Computed values

wurtzite GaAs was studied in HISS, where its volume per atom equals 22.4 Å³/atom. Measurements on GaAs (F-43m) find a volume of 22.59 Å³/atom (diffraction).
GaGd3O (space group Pm-3m) (-2.4% uniaxial strain along [001]) was studied in HSE12s (remark: not the ground state), where its volume per atom equals 21.7 Å³/atom.
Within DFT (PBEsol), AuPtBa2 (space group Amm2) is found to have a volume per atom of 29.9 Å³/atom.
Co2BaO6 (space group P-31m) was studied in hybrid DFT (HSE06), where its volume per atom equals 13.1 Å³/atom.
ZrSc2Mg (space group P4/mmm) was studied in WC, where its volume per atom equals 22.9 Å³/atom.
Within DFT (PBEsol), In2RhIr (space group P4/mmm) is found to have a volume per atom of 16.4 Å³/atom.
ScPtZn (space group P-62m) was studied in HISS+SOC, where its volume per atom equals 17.4 Å³/atom.
Within HISS, Al4AsSe3 (space group I4/mmm) is found to have a volume per atom of 19.1 Å³/atom.
Within hybrid DFT (HSE06), Ga2AlP2As (space group P-3m1) is found to have a volume per atom of 17.2 Å³/atom.
Within PET-MAD-S 1.6 (machine-learned potential), SnAg5 (space group C2) (-2% biaxial strain in the (100) plane) is found to have a volume per atom of 18.0 Å³/atom.
Al2GaNiRh2Ti3 (space group Amm2) was studied in r²SCAN+rVV10, where its volume per atom equals 14.4 Å³/atom.
Within DFT (r2SCAN), Pb3HgSe3Te (space group R3m) is found to have a volume per atom of 32.4 Å³/atom.
Within DFT (PBEsol), ordered Cd0.75Hg0.25S0.5Se0.5 (space group R3m) (+1% biaxial strain in the (10-10) plane) is found to have a volume per atom of 26.8 Å³/atom.
SrLi2SiO4 (space group I-42m) was studied in AM05, where its volume per atom equals 11.2 Å³/atom.
Within DFT (r2SCAN), NbGe2 (space group I4/mmm) is found to have a volume per atom of 16.2 Å³/atom.
ordered PbGe0.5Si3.5 (space group R3m) was studied in DFT (PBEsol), where its volume per atom equals 23.6 Å³/atom.